DFT results

With r²SCAN+D3(BJ), we obtain for chlorine [Cmce] a volume of 26.0 Å³ per atom. In experiments on it, the volume is 29.05 Å³/atom (diffraction).
Calculations on lead sulphide [Amm2] with r²SCAN yield a volume of 30.6 Å³ per atom. Measurements on PbS (Fm-3m) find a volume of 25.91 Å³/atom (150 K, diffraction).